FeGaAlSe4 in P222 | hybrid DFT (HSE06) | theoretical direct gap E$_g$^dir 2.43 eV | theoretical electronic band gap E$_g$ with SOC included 2.41 eV
HfGeO4 in I-4 | DFT (r2SCAN) | theoretical direct gap E$_g$^dir 3.53 eV
magnesium cadmium zinc selenide MgCdZn$_2$Se$_4$ in I-4 | hybrid DFT (HSE06) | theoretical direct gap E$_g$^dir 2.42 eV | theoretical electronic band gap E$_g$ with SOC included 2.28 eV
barium cadmium silicide Ba$_3$CdSi$_2$ in P2$_1$/c | hybrid DFT (HSE06) | theoretical direct gap E$_g$^dir 0.84 eV | theoretical electronic band gap E$_g$ with SOC included 0.75 eV | D$_{calc}$ 4.03 g/cm^3 | energy relative to competing phases 99 meV per atom
W3TeS5 in Cmc21 | hybrid DFT (HSE06) | theoretical direct gap E$_g$^dir 1.68 eV | theoretical electronic band gap E$_g$ with SOC included 1.30 eV
half-Heusler AsHfIr | hybrid DFT (HSE06) | theoretical direct gap E$_g$^dir 0.18 eV | theoretical electronic band gap E$_g$ with SOC included 0.00 eV
thallium tantalum fluoride TlTaF$_8$ in Fmm2 | hybrid DFT (HSE06) | theoretical direct gap E$_g$^dir 5.73 eV | theoretical electronic band gap E$_g$ with SOC included 5.45 eV
C$_3$In$_2$N$_6$ in Im-3 | hybrid DFT (HSE06) | theoretical direct gap E$_g$^dir 3.82 eV | theoretical electronic band gap E$_g$ with SOC included 3.81 eV
copper titanium chloride Cu$_2$TiCl$_6$ in P-1 | r²SCAN+rVV10 | theoretical direct gap E$_g$^dir 0.91 eV
hafnium tin sulfide HfSnS$_4$ in P2/m | HSE06+D3 | theoretical direct gap E$_g$^dir 1.53 eV | theoretical electronic band gap E$_g$ with SOC included 0.68 eV | D$_{calc}$ 5.43 g/cm^3 | energy relative to competing phases 61 meV per atom
Ca3SiO in R-3m | hybrid DFT (HSE06) | theoretical direct gap E$_g$^dir 1.21 eV | D$_{calc}$ 2.59 g/cm^3 | energy relative to competing phases 31 meV per atom [experiment: Ca3SiO (Pnma): band gap 0.87 eV (powder, diffuse reflectance)]
O$_{12}$Pr$_2$Te$_3$ in P-3m1 | hybrid DFT (HSE06) (remark: 4f levels left out) | theoretical direct gap E$_g$^dir 4.12 eV